DFT results

Q: What does PBEsol give for CsCl-type NiZr?
A: The volume per atom is 16 A^3/atom.
Experiment gives NiZr (Cmcm) a volume of 16.65 Å³/atom (diffraction).

Task: estimate the PBEsol result for Ta3SnS6 [#193] (-2.4% biaxial strain in the (11-20) plane).
Answer: lattice strain Δd/d0 of the (11-20) planes 1.033 %

Q: What does PBEsol give for VNbC2 [#187]?
A: The lowest ω_opt(Γ) (< 0 if imaginary) is 209.5 1/cm.

Task: estimate the PBE result for PbIn [#119].
Answer: mean Fermi velocity ⟨vF⟩ 9.925 10⁵ m/s